First-principles data

WNiAu in P63/mmc; PBE; max. atomic spin moment m_s: 0.000 Bohr magnetons
Mn4Bi2O9 in Pbam; PBE+U; max. atomic spin moment m_s: 4.230 Bohr magnetons
FeLi2P2S6 in P312, +0.5% biaxial strain parallel to (0001); PBE; max. atomic spin moment m_s: 3.399 Bohr magnetons
hexagonal manganese telluride; PBE; max. atomic spin moment m_s: 4.075 Bohr magnetons [observed: ordered moment 5 μB (NiAs type, for Mn)]
BaNi2P2O8 in R-3, +1% biaxial strain in the (10-10) plane; r2SCAN; max. atomic spin moment m_s: 1.689 Bohr magnetons [observed: unstrained BaNi2P2O8 (R-3): ordered moment 2 μB (for Ni, 4.2 K, neutron diffraction)]
Co2CuScS4 in P4/mmm; PBE (remark: doubtful); max. atomic spin moment m_s: 0.531 Bohr magnetons
hexagonal perovskite rubidium nickel chloride, -1.5% biaxial strain parallel to (0001); r2SCAN; max. atomic spin moment m_s: 1.595 Bohr magnetons; total energy per atom referenced to zero strain: 1.776 meV/atom; average in-plane stress (tensile positive): -0.797 GPa [observed: unstrained RbNiCl3 (P63/mmc): ordered moment 1.3 μB (for Ni, neutron diffraction)]
Li2MnTiF8 in I-4; PBE+U; max. atomic spin moment m_s: 4.680 Bohr magnetons
Ti2Cr2AgCuS8 in Imm2, +3% strain along [100], no Poisson relaxation; HSE06; max. atomic spin moment m_s: 3.051 Bohr magnetons
CoNa6O4 in P42/nmc; r2SCAN; max. atomic spin moment m_s: 2.620 Bohr magnetons
MnV2Zr3B6 in Immm; PBE; max. atomic spin moment m_s: 2.070 Bohr magnetons
MnS in R-3m, +3.6% biaxial strain in the (0001) plane; PBE+U; max. atomic spin moment m_s: 4.446 Bohr magnetons [observed: unstrained MnS (α, Fm-3m): ordered moment 5 μB (for Mn, low temperature, neutron diffraction)]
V3FeHgO10 in C2/m; r2SCAN; max. atomic spin moment m_s: 3.250 Bohr magnetons
Fe2Ca3Li10 in P63/mmc; PBE; max. atomic spin moment m_s: 2.670 Bohr magnetons
FeLi2Na4O4 in P42/nmc; r2SCAN; max. atomic spin moment m_s: 3.600 Bohr magnetons
Mn2AsPS6, sheet, in-plane ε_xx = ε_yy = +6%; PBEsol (remark: doubtful: the run may have ended in a false, metastable or unconverged electronic or spin state); max. atomic spin moment m_s: 3.581 Bohr magnetons; total energy per atom referenced to zero strain: 68.95 meV/atom; mean in-plane 2D stress (positive = tensile): 2.520 N/m
CrAgP2Se6, sheet, in-plane uniaxial ε = +1.2%, ⊥ shortest lattice translation; HSE06; max. atomic spin moment m_s: 3.130 Bohr magnetons
magnesium ferrite in I41/amd, +2.4% biaxial strain parallel to (100); LDA+U; max. atomic spin moment m_s: 4.112 Bohr magnetons [observed: MgFe2O4 (spinel, Fd-3m): ordered moment 2.48 μB (for Fe, Fe3+ on octahedral B site, 14 mol% Mg on A sites, neutron diffraction)]
Ni2Cs2O3F2 in C2/m; PBE+U; max. atomic spin moment m_s: 2.020 Bohr magnetons
MnCdTe2 in Pmmm; TPSS; max. atomic spin moment m_s: 4.206 Bohr magnetons
Pb3ZnV2O9 in P-3m1; PBE+U; max. atomic spin moment m_s: 0.000 Bohr magnetons
Zn2MnTe3 in Cm, uniaxial strain ε = +1.6% along [100]; PBE; max. atomic spin moment m_s: 4.161 Bohr magnetons; total energy per atom referenced to zero strain: 1.130 meV/atom; uniaxial stress σ (positive in tension): 0.753 GPa
westerveldite (iron arsenide), +3% biaxial strain parallel to (001), zero out-of-plane strain; PBEsol; max. atomic spin moment m_s: 1.172 Bohr magnetons; average in-plane stress (tensile positive): 9.905 GPa [observed: unstrained FeAs (orthorhombic MnP-type, Pnma): ordered moment 0.5 μB (powder, for Fe, 12 K, neutron diffraction)]
Cs2Cr6O13 in C2/m; PBE+U; max. atomic spin moment m_s: 2.630 Bohr magnetons
Mn2IrBa3O9 in R3m; PBE; max. atomic spin moment m_s: 2.506 Bohr magnetons
Na6Ni2O5 in P42/mnm; r2SCAN; max. atomic spin moment m_s: 1.360 Bohr magnetons
TaNb2FeC2 in P63/mmc; PBE; max. atomic spin moment m_s: 1.900 Bohr magnetons
Co2TaP in I41/amd; PBE; max. atomic spin moment m_s: 0.000 Bohr magnetons
CsNiP3O9 in R3; optB86b-vdW+U; max. atomic spin moment m_s: 1.827 Bohr magnetons
VMoTe4 in P-6m2, -1.5% biaxial strain parallel to (0001); PBEsol; max. atomic spin moment m_s: 0.961 Bohr magnetons
O3-type sodium chromium disulfide; B3LYP; max. atomic spin moment m_s: 3.037 Bohr magnetons [observed: ordered moment 3 μB (O3-type layered, rhombohedral, for Cr, quoted experimental value)]
MnSb2Se4 in C2/m, alternating spin-up and spin-down (001) planes; rVV10; max. atomic spin moment m_s: 4.177 Bohr magnetons; energy relative to the FM-initialized state: -7.07 meV per Mn atom